First-principles data

KTaO3 in Pm-3m, +1.2% uniaxial strain along [001] | DFT-PBEsol | average electronic part of the relative permittivity 5.476 | direction-averaged n(0) 2.340 | birefringence n∥ − n⊥ relative to the optic axis 0.010; vs measured: unstrained KTaO3 (Pm-3m): electronic permittivity = 4.3 (single crystal, infrared reflectivity); unstrained KTaO3 (cubic perovskite, Pm-3m): refractive index = 2.24 (single crystal, paraelectric phase)
NaCd2GaSe4 in I-42m, #121 | DFT-r2SCAN | average electronic part of the relative permittivity 5.681 | direction-averaged n(0) 2.383
Ag2SiS3 in C2/c | DFT-PBEsol (remark: doubtful) | average electronic part of the relative permittivity 7.719 | direction-averaged n(0) 2.778
MoWO6 in P-1 | DFT-PBEsol | average electronic part of the relative permittivity 6.143 | direction-averaged n(0) 2.478
CdZn3SeTe3 in Amm2 | DFT-PBEsol (remark: doubtful) | average electronic part of the relative permittivity 9.329 | direction-averaged n(0) 3.054
ZnAlBO4 in I-4 | r²SCAN+D3(BJ)-ATM | average electronic part of the relative permittivity 2.979 | direction-averaged n(0) 1.726 | birefringence n∥ − n⊥ relative to the optic axis -0.006
Sr2LuAsO6 in Fm-3m, #225 | DFT-r2SCAN | average electronic part of the relative permittivity 3.871 | direction-averaged n(0) 1.968 | birefringence n∥ − n⊥ relative to the optic axis 0.000
chalcopyrite CuAlSe2, (100) biaxial strain, ε∥ = +2%, ε⊥ = 0 | DFT-PBEsol (remark: doubtful) | average electronic part of the relative permittivity 8.580 | direction-averaged n(0) 2.929; vs measured: unstrained CuAlSe2 (I-42d): electronic permittivity = 6.3 (298 K, from refractive index squared); unstrained CuAlSe2 (chalcopyrite, I-42d): refractive index = 2.6